Computed values

Q: What does vdW-DF-cx give for B2 ZnTm?
A: The formation energy per atom is -0.37 eV atom⁻¹.

Task: estimate the HSE06 result for ZrCuCsS$_{3}$ in Cmcm.
Answer: a 3.792 Å, length of lattice vector b 15.547 Å and c lattice constant 9.845 Å
In experiments on ZrCuCsS3 (Cmcm), a = 3.781 Å (single crystal, 293 K, single-crystal X-ray diffraction, on the paper's own axes).

Q: What does PBE0 give for W$_{2}$BiErO$_{9}$ in Pnma?
A: The a is 31.959 Å, the length of lattice vector b is 5.629 Å and the c lattice constant is 3.930 Å.
When W2BiErO9 (Pnma) is measured, a = 32.112, b = 5.64, c = 3.958 Å (293 K, diffraction, on the paper's own axes).

Q: What does HSE06+D3 give for celestite (SrSO$_{4}$)?
A: The electronic contribution to the dielectric constant is 2.63.